First-principles data

At the SevenNet-0 (machine-learned potential) level, hafnium zirconium tantalum nitride (HfZrTaN₃) [C2] shows a V/N of 11.6 Å³/atom. According to r2SCAN, the (11-20) surface of GeSi2C2Sn [P3m1] (7.0 Å film) has an average nearest-neighbor distance ⟨d_NN⟩ of 1.970 Å, a film thickness (nucleus to nucleus) of 6.560 Å and a minimum interatomic distance of 1.759 Å. At the rVV10 level, magnesium zirconium nitride (MgZrN₂) [R3̄m] shows a calculated E_gap of 1.11 eV. At the PBE level, Sn₃CGe₂(112̄0) [P3m1] (4.1 Å film) shows a γ_surf of 0.39 J/m2. According to PBEsol, copper replacing cobalt (Cu_Co) (site 4 of 4) in vanadium cobalt nickel silicide (VCo₄Ni₃Si₄) [Pm] (12.5% Cu) has a density of states N(E) averaged over approximately E_F ± 0.4 eV of 0.788 states/eV per atom. According to HSE06, the (110) face of aluminum antimonide (AlSb) (8.8 Å film) has a calculated minimum direct energy gap of 1.940 eV. Experiment gives bulk AlSb (F-43m) a smallest direct gap of 2.22 eV. According to PBE, Ag substituting for Cd in CdNiTi2O6 [R3] (1 in 4) has a ΔE_sub of 2.66 eV. At the PBE0 level, ScGa2Al3N6 [C2/m] shows a calculated minimum direct energy gap of 5.046 eV. At the r2SCAN level, platinum replacing ruthenium (Pt_Ru) in Heusler TiRu₂Al [Fm3̄m] (1 in 16) (remark: doubtful: it includes the strain energy of another functional's geometry) shows a ΔE_sub of -1.61 eV. At the PET-OMat-S+D3(BJ) (machine-learned potential) level, sulfur replacing bromine (S_Br) in SiPBr [Ima2] (1 in 10) shows a ΔE_sub of -0.04 eV. According to MACE-MPA-0 (machine-learned potential), neutral hydrogen at an interstitial site (Hᵢ) in scandium gallium aluminum oxide (ScGaAl₂O₆) [R3] (40-atom cell, from the pure elements) has a ΔE_f of 0.49 eV. At the PBEsol level, ordered Sn₀.₅Ge₀.₅Sb(112̄0) [R3m] (4.8 Å film) shows a density of states N(E) averaged over approximately E_F ± 0.2 eV of 0.360 states/eV per atom. At the PBEsol level, FeSbAs(100) [Pmn2₁] (7.5 Å film) (remark: doubtful) shows an average nearest-neighbor distance ⟨d_NN⟩ of 2.337 Å, a film thickness (nucleus to nucleus) of 6.131 Å and a minimum interatomic distance of 2.236 Å. According to r2SCAN, a neutral tungsten antisite on the silicon site (W_Si) (site 3 of 4) in ordered W₀.₇₅Mo₀.₂₅Si₂ [P2/m] (24-atom cell) has a density of states N(E) averaged over approximately E_F ± 0.4 eV of 0.311 states/eV per atom. At the optB88-vdW level, W2ZrMoTe8 [Pm] (remark: doubtful: it includes the strain energy of another functional's geometry) shows an energy relative to the composition-weighted average of WMoTe₄ and WZrTe₄ in their Pmn21 forms of 13.39 meV atom⁻¹. At the r2SCAN level, zirconium replacing hafnium (Zr_Hf) in hafnium titanium aluminum nitride (Hf₂Ti₂AlN₃) [P6₃/mmc] (25% Zr) shows a lattice constant a of 3.106 Å and a ΔV/V (per-atom volumes) of 0.620 %. According to MACE-MPA-0 (machine-learned potential), a neutral O vacancy (site 1 of 6) in InGa3O6 [Cm] (30-atom cell, from the pure elements) has a ΔE_f of 4.55 eV. At the HSE06 level, lead cadmium iodide (PbCdI₄) [R3̄m] shows a calculated max. energy gap near E_F of 2.685 eV and a calculated HOMO-LUMO energy gap ΔE_HL of 2.685 eV. At the PBE level, V₂CN(110) [P4/mmm] (8.3 Å film) shows a vacuum work function of 3.96 eV. At the PBE level, intermetallic Ni₃Sn₄(001) [C2/m] (5.1 Å film) shows a density of states N(E) averaged over approximately E_F ± 0.2 eV of 0.746 states/eV per atom. At the MACE-MPA-0+D3(BJ) (machine-learned potential) level, ordered TaAs₁.₅P₀.₅ [Cm] shows a V/N of 17.2 Å³/atom. At the r2SCAN level, an ultrathin sheet of MgP₂TiS₆ [C2] (2 layers) (remark: not the ground state) shows a maximum local spin moment of 1.270 μB. According to LDA, FeCoNi2B2 [Fmm2] has a density of states N(E) averaged over approximately E_F ± 0.2 eV of 1.048 states/eV per atom, a spin polarisation near the Fermi level of -33.71 % and a maximum local spin moment of 1.693 μB. At the LDA level, intermetallic MnGaSn(100) [P4/nmm] (4.0 Å film) shows a γ_surf of 1.33 J/m2. At the PBE level, the (001) surface of beta-Sn [I41/amd] (11.3 Å film) shows a vacuum work function of 4.06 eV. Measurements on Sn (I41/amd) find a work function of 4.42 eV. At the LDA level, tin replacing arsenic (Sn_As) in K₂GeAs₂ [C2/c] (1 in 12) shows a net spin magnetic moment per cell of 1 μB and a maximum local spin moment of 0.163 μB. According to vdW-DF-cx, the (10-10) surface of hcp Ni [P63/mmc] (8.5 Å film) has a net magnetization of 0.65 Bohr magnetons per atom. According to revPBE, the (10-10) surface of lonsdaleite (C) [P63/mmc] (8.7 Å film, hydrogen-capped) has a conduction band minimum below the vacuum level of 0.86 eV. At the LDA level, an ultrathin sheet of VSSe [P6₃mc] (1 layer) (remark: doubtful: it includes the strain energy of another functional's geometry) shows a formation energy per atom of -0.83 eV/atom. At the LDA level, the (112̄0) face of indium gallium aluminum antimonide (In₂GaAlSb₄) [P3m1] (11.2 Å film) shows an ionization potential (IP) of 4.83 eV. According to PBE, mercury replacing aluminum (Hg_Al) (site 2 of 2) in D022 ZrAl₃ (1 in 27) has a lattice constant a of 3.971 Å, a c of 9.054 Å, a mean dopant–neighbour distance over the 12 closest atoms of 2.972 Å and a ΔV/V (per-atom volumes) of 0.886 %. According to PBEsol, YInScAlO₆ [R3] has a G_Hill of 80.32 GPa, a polycrystalline Young's modulus (Hill) of 207.7 GPa, a stiffness matrix element C11 of 321.4 GPa, a stiffness matrix element C12 of 160.7 GPa, a stiffness matrix element C13 of 94.99 GPa and a stiffness matrix element C33 of 216.1 GPa.